Simulation summary

Formula & Space group & System & Method & V/N [Å³/atom] & experiment \\
\hline
InRu$_{4}$Nb$_{3}$ & R-3m & - & HSE06 hybrid DFT & 15.6 & - \\
In4NPAs2 & P3m1 & - & DFT (PBEsol) & 24.1 & - \\
Cs3SO4F & P-43m & - & r2SCAN+rVV10 & 22.6 & - \\
AlGaTl$_{3}$Sb$_{5}$ & Imm2 & - & PET-OMat-S (machine-learned potential) & 35.3 & - \\
AgCo$_{2}$Hf$_{2}$ & P4/mbm & - & r2SCAN meta-GGA & 15.8 & - \\
B2 GaRu & Pm-3m & -0.75% biaxial strain in the (001) plane & SCAN & 13.2 & unstrained GaRu (Pm-3m): volume 13.64 Å³/atom (diffraction) \\
AgNa$_{2}$KO$_{2}$ & I4/mmm & - & MACE-MPA-0 (machine-learned potential) & 18.5 & - \\
V$_{2}$Ti$_{2}$C$_{3}$ & R3m & - & GFN1-xTB (tight binding) & 10.0 & - \\
P & R-3m & started as C2/m & vdW-DF3-opt2 & 18.0 & P (Cmce): volume 19.03 Å³/atom (293 K, diffraction) \\
tetragonal SnO & - & - & r2SCAN+rVV10 & 17.2 & volume 17.48 Å³/atom (diffraction) \\
Pd$_{3}$Ti & Pmmn & - & r2SCAN meta-GGA & 14.9 & Pd3Ti (Pm-3m): volume 13.94 Å³/atom (diffraction) \\
Li$_{2}$BaGeS$_{4}$ & I-4 & - & PET-OMat-S (machine-learned potential) & 26.1 & - \\
Ga$_{12}$AuPtSr$_{2}$ & I4/mmm & +2% biaxial strain in the (100) plane & r2SCAN meta-GGA & 20.2 & - \\
o-HfO$_{2}$ & Pca2$_{1}$ & - & SevenNet-l3i5+D3(BJ) (machine-learned potential) & 11.1 & HfO2 (P21/c): volume 11.53 Å³/atom (diffraction) \\
ZnBa$_{3}$P$_{2}$O & P4/mmm & at 4.5 GPa & DFT (PBEsol) & 27.4 & - \\
SnZn$_{2}$SiSb$_{4}$ & I-4 & - & DFT (PBEsol) & 29.1 & - \\